Computed values

GGA-PBE predicts that Ta2WCN2 in Amm2 has a longest Ta–neighbour distance in the first coordination sphere of 2.187 Å. PBE+D3(BJ) predicts that InGa3Al2N6 in Cm (remark: doubtful) has a hole effective mass m_h* harmonically averaged over directions of 0.642 m_e. GGA-PBEsol predicts that Sr3LaTaAl3O12 in Amm2 (+0.8% uniaxial strain along [100]) has a longest O–neighbour distance in the first coordination sphere of 1.965 Å and an average lateral strain of -0.214 %. GGA-PBE predicts that wurtzite indium(III) phosphide has an electron effective mass m* of 0.04 m_e. As measured, InP (P63mc) has an electron mass of 0.078 m_e (nanostructure, along c, magneto-photoluminescence up to 29 T). GGA-PBEsol predicts that a 2D sheet of gallium(II) selenide (+0.5% uniaxial strain along a shortest lattice vector) has an ionization energy of 5.9 eV. PBE0@PBE gives KTlCl2 in P-3m1 a theoretical lowest direct bandgap of 5.347 eV. SevenNet-0 (machine-learned potential) gives PbCdSeTe in R3m (+1.5% uniaxial strain along [11-20]) a strain energy of 0.644 meV/atom and a σ_uniaxial (tensile > 0) of 0.468 GPa. GGA-PBE gives Ta2NbRu3 in P4/mmm (-1% biaxial strain in the (001) plane) a V/N of 16 A^3/atom.